Computed values

Crystal; Space group; Theory; Result; experimental value
Nb2V3Mo6; C2/m; DFT-r2SCAN; ΔHf -0.07 eV atom⁻¹; -
Ca4Au3In; Pmmm; DFT-r2SCAN; "gold 5d occupation number per atom 9.8; centre of gravity of the occupied Au 5d states with respect to the Fermi energy -4.57 eV; indium 5s occupation number per atom 1.6; centre of gravity of the occupied In 5s states with respect to the Fermi energy -5.20 eV; indium 5p occupation number per atom 3.1; centre of gravity of the occupied In 5p states with respect to the Fermi energy -1.37 eV"; -
La5FeRe3O16; P-1; r2SCAN+U; cell volume per atom 13.0 Å^3/atom; volume = 12.91 Å³/atom (diffraction)
CaY2Cu4Ga2; C2/m; DFT-r2SCAN; "yttrium 4d occupation number per atom 2.1; centre of gravity of the occupied Y 4d states with respect to the Fermi energy -2.16 eV; copper 3d occupation number per atom 9.7; centre of gravity of the occupied Cu 3d states with respect to the Fermi energy -3.41 eV; gallium 4s occupation number per atom 1.3; centre of gravity of the occupied Ga 4s states with respect to the Fermi energy -6.87 eV"; -